Computed values

According to HSE06, CsSbTe4 in No. 15 has a calculated electronic band gap of 0.9 eV.

According to r2SCAN+rVV10, As8MgSn in No. 20 has a shear modulus of 29 GPa and a Young's modulus (Y) of 73 GPa.

At the r2SCAN+rVV10 with the gap of HSE06, with independent particles level, In4N4OZn in No. 36 shows a film extinction coefficient at 193 nm of 1.20 and a n_film(193 nm) of 2.16.

According to r2SCAN+rVV10, Rb11Ag3O5 in R3m has a calculated electronic band gap of 0.0 eV.

According to perturbation theory (r2SCAN), AuTiTl in No. 216 (temperature: 600, bands: hse06, carriers: electrons, doping: 19) has an optical dielectric constant (AMSET input) of 28.2.

According to r2SCAN, PtAlO2 in R-3m has a heat of formation of -2.2 eV atom⁻¹.

According to r2SCANh, cubic GeTe in No. 225 has a calculated minimum direct band gap of 0.40 eV, a ρ of 6.27 g/cm3 and a decomposition energy ΔEd (compound minus competing phases) of 81 meV atom⁻¹. As measured, GeTe (Fm-3m) has a density of 5.97 g/cm³ (NaCl type, solid at the melting point).

At the Meep, on r2SCAN+rVV10 level, Cu3GeS4 in P-43m shows a WGP extinction ratio at 193 nm of 31.8 dB and an optical transmission through the wire-grid polarizer (WGP) at 193 nm of 26 %.

According to r2SCAN, the (11-2) surface of BaLaO13Si3Y3 in No. 4 (remark: perhaps lowered by a distortion) has a surface energy γ of 1.2 J/m².

According to HSE06, Be2HgTe4Zn in No. 115 has a hole Fermi surface complexity factor (HSE06) of 0.8, a smallest principal hole effective mass (HSE06) of 0.27 m₀, a HSE06-calculated hole mass mh along the highest-mass direction of 0.47 m₀, a smallest HSE06 direct gap between the top two valence bands near the band edge of 0.18 eV, an assured hole Fermi surface complexity factor (HSE06) of 0.8 and an assured DOS mass md* for holes from HSE06 of 0.28 m₀.

At the HSE06 level, O2SnZn in No. 61 shows a calculated minimum direct band gap of 3.18 eV, a calculated Eg (with SOC) of 3.17 eV, a ρ of 5.40 g/cm3 and a decomposition energy ΔEd (compound minus competing phases) of 30 meV atom⁻¹.

According to HSE06, hexagonal H3NdO3 (remark: 4f levels left out) has a calculated minimum direct band gap of 5.43 eV.

At the PBEsol level, AlSb2Ta5 in No. 140 shows a bulk elastic modulus of 191 GPa.

According to r2SCAN, F3NY2 in No. 115 has a calculated minimum direct band gap of 3.68 eV.

According to r2SCAN+rVV10, AsNSrTh in No. 216 has a ρ of 7.02 g/cm3, a decomposition energy ΔEd (compound minus competing phases) of 155 meV atom⁻¹ and an E_coh per atom of 5.52 eV atom⁻¹.

At the Boltzmann transport at a constant relaxation time (r2SCAN's bands fitted to HSE06's, with spin-orbit coupling) level, BiRhTe in P213 (temperature: 600, bands: hse06, doping: 19) shows a CRTA Seebeck coefficient α at 600 K for 10¹⁹ cm⁻³ electron doping of -40 μV/K, a conductivity effective mass m*c for 10¹⁹ cm⁻³ n-type doping at 600 K of 0.90 m₀, a Nv*K* (n-type, 10¹⁹ cm⁻³, 600 K) of 2.8, a doping-optimized n-type power factor at 600 K for a 10 fs scattering time of 48.2 μW/(cm K²), an n-type PF_max (best axis, 600 K, τ = 10 fs) of 48.2 μW/(cm K²) and a thermoelectric power factor (PF) anisotropy ratio, best/worst axis, with electron doping optimized for the best axis (T = 600 K) of 1.0.

According to r2SCAN, Sc4CO3 in R-3m has an atomic volume of 12 Å³/atom.

According to r2SCANh, LiTiOF3 in Pc (remark: without LO-TO splitting) has a top zone-centre optical mode of 889 cm-1.

According to r2SCAN, the (001) surface of Ag2CdGeS4 in No. 121 has a surface energy γ of 0.3 J/m².

At the r2SCAN level, Ag5Au2C2Ti3 in No. 164 shows an atomic volume of 15 Å³/atom.

According to HSE06 with spin-orbit coupling, Bi2O6W in No. 29 has a HSE06-calculated overall uniaxial share of spin polarisation at the conduction band edge of 99 %, a HSE06 lowest direct band gap minus fundamental band gap, both including spin–orbit coupling of 0.00 eV, a valley splitting Δv of the valence band edge at the HSE06 level of 0.000 meV, a HSE06 Rashba fraction of the CBM spin texture of 39 % and a Rashba-like share of the spin pattern at the top of the valence band (HSE06 hybrid functional) of 0.00 %.

At the r2SCAN level, CoAl(BO3)2 in P2/c shows a r2SCAN-calculated ε_inf of 4.62.

At the r2SCAN+rVV10 level, the (101) surface of PrRbS3Zn in No. 62 shows a surface energy γ of 0.5 J/m².

According to r2SCAN, chalcopyrite-type P2SiZn (temperature: 300, grain: 20) has a max. principal κL (300 K, BTE, r2SCAN) of 27.88 W/mK, a direction-averaged phonon thermal conductivity of the isotopically pure crystal at 300 K from the Boltzmann transport equation with r2SCAN of 28.60 W/mK, a four-phonon contribution to the total scattering rate of heat-carrying phonons at 300 K (BTE, r2SCAN) of 6.0 %, a mean free path above which phonons carry half of the heat at 300 K (Boltzmann transport, r²SCAN) of 516.7 nm, an a-axis lattice thermal conductivity at 300 K (r2SCAN, phonon BTE) of 27.52 W/mK and a κL along b at 300 K (r2SCAN, phonon BTE) of 27.52 W/mK.

At the DD-r2SCANH with spin-orbit coupling level, Al4GaP5 in No. 160 shows a calculated electronic band gap of 2.8 eV.

At the Boltzmann equation in PET-MAD, on a structure that the potential relaxed and DFT didn't level, BO4Sb in No. 82 (temperature: 300) shows an off-diagonal share of the lattice thermal conductivity at 300 K in an MLIP-based BTE calculation of 0.69 %, a τ_4ph⁻¹/τ_tot⁻¹ for heat-carrying phonons at T = 300 K (machine-learned potential, Boltzmann equation) of 17.8 %, a phonon mean free path at 50% cumulative lattice thermal conductivity at 300 K (BTE, machine-learning potential) of 44.6 nm, a phonon thermal conductivity along a at 300 K from the BTE with MLIP force constants of 12.54 W/mK, a lattice thermal conductivity along the b axis at 300 K from the Boltzmann transport equation with a machine-learning potential of 12.54 W/mK and a lattice thermal conductivity κL in the c direction at 300 K from the phonon BTE with a machine learning interatomic potential of 8.32 W/mK.

According to r2SCAN, Bi4Nb13O13Ta6 in No. 99 has a ρ of 9.98 g/cm3, an E_coh per atom of 6.45 eV atom⁻¹ and an electronic density of states at the Fermi level N(EF) of 0.38 per eV per atom.

According to r2SCAN+rVV10, As2S3 in No. 33 has an atomic volume of 25 Å³/atom. In experiments on As2S3 (P21/c), the volume is 23.14 Å³/atom (diffraction).

At the r2SCAN+U level, BiCuO2 in No. 15 shows a bulk elastic modulus of 30 GPa.

According to r2SCAN+U, Pt2VO6 in P2/m has an atomic volume of 11 Å³/atom.

At the phonons alone in r2SCAN, at 300 K level, O4Sc3 in No. 63 shows a mean free path of conduction electrons at 300 K with the r2SCAN meta-GGA of 5.2 nm.

According to PBEsol, BSnY3 in No. 221 has a magnetic moment of 0.0 μ_B/atom.